r2SCAN+U+V (U and V by linear response) predicts that CrF3 [R-3c, no. 167] (element: Cr) has a highest r2SCAN+U+V on-site magnetic moment of 2.43 μ_B.

r2SCAN+U+rVV10 predicts that RbVMoBr6 [P3m1] has a calculated direct band gap of 2.32 eV.

DFT (r2SCAN) predicts that GdV2Ru4Si2 [P4/nmm] has an E_form of -0.68 eV atom⁻¹.

DFT (r2SCAN) predicts that SrF2 [Pnma, no. 62] has a net spin moment of 0.00 μ_B/atom.

DFT (r2SCAN) predicts that Na3IrH4 [I4/mmm, no. 139] has a crystal density of 4.64 g/cc, a signed distance to the hull of all other phases (positive above) of 68 meV atom⁻¹ and an E_coh per atom of 2.78 eV atom⁻¹.

DFT (PBE) predicts that Na4EuTe3 [I4/mcm, no. 140] has a crystal density of 4.08 g/cc, a signed distance to the hull of all other phases (positive above) of 140 meV atom⁻¹, an E_coh per atom of 2.68 eV atom⁻¹ and an electronic density of states at the Fermi level N(EF) of 0.41 per eV per atom.

hybrid DFT (HSE06) gives LaZnNS [R3m, no. 160] an E_form of -1.29 eV atom⁻¹.

DFT (PBE) gives NaBrF4 [I4/mcm] an average volume per atom of 15.4 Å^3/atom.

DFT (r2SCAN) gives LiInF4 [P3, no. 143] a crystal density of 4.46 g/cc, a signed distance to the hull of all other phases (positive above) of 44 meV atom⁻¹ and an E_coh per atom of 4.15 eV atom⁻¹.

DFT (PBE) gives SrLaDyMgS5 [Cmc2_1, no. 36] an E_form of -1.99 eV atom⁻¹.

r2SCAN+rVV10 gives Ti2Ta3HgF2 [Cm, no. 8] an E_form of -1.14 eV atom⁻¹.

DFT (r2SCAN) gives rutile TaO2 [P4_2/mnm, no. 136] an E_form of -2.81 eV atom⁻¹.

hybrid DFT (HSE06) predicts that Li9SbAs2 [Immm] has a net spin moment of 0.00 μ_B/atom.

DD-r2SCANH with spin-orbit coupling predicts that RhSbO4 [P-42_1m, no. 113] has a calculated energy band gap of 2.42 eV.

DFT (PBE) predicts that KLaS2 [R-3m, no. 166] has an average volume per atom of 29.5 Å^3/atom. In experiments on it, the volume is 28.79 Å³/atom (300 K, diffraction).

DFT (r2SCAN) gives cubic PbHfO3 [Pm-3m, no. 221] a K0 of 179 GPa. Experiment gives PbHfO3 (orthorhombic perovskite, Pbam) a bulk modulus of 142 GPa.

DFT (PBE) gives RhRuS3 [R32, no. 155] a crystal density of 6.05 g/cc, a signed distance to the hull of all other phases (positive above) of 102 meV atom⁻¹ and an E_coh per atom of 4.75 eV atom⁻¹.

DFT (r2SCAN) predicts that ScMn2Sn [Fm-3m] has a max. atomic moment of 3.63 μ_B, a magnetic polarization J of 0.00 T, a Fermi-level spin polarization magnitude of 0.0 % and a min(E_non-FM) − EFM of -21.3 meV per magnetic atom.

DFT (r2SCAN) gives Ca2Mn3O8 [R-3m, no. 166] an average volume per atom of 11.6 Å^3/atom. When Ca2Mn3O8 (C2/m) is measured, the volume is 11.53 Å³/atom (diffraction).

DFT (PBE) predicts that WMoC2 [P-6m2] has a shear modulus of elasticity of 262 GPa and an elastic modulus (E) of 635 GPa.

r2SCAN+U gives CoGeF8 [Imm2] an average volume per atom of 11.5 Å^3/atom.

DFT (r2SCAN) predicts that Mn7CoGa2 [Pmn2_1, no. 31] has a net spin moment of 0.00 μ_B/atom.

r2SCAN+rVV10 gives K2HfBr6 [I4/m, no. 87] an average volume per atom of 31.7 Å^3/atom.

DFT (r2SCAN) predicts that NaLiPt2Zn4 [P4/mmm, no. 123] has a K0 of 107 GPa.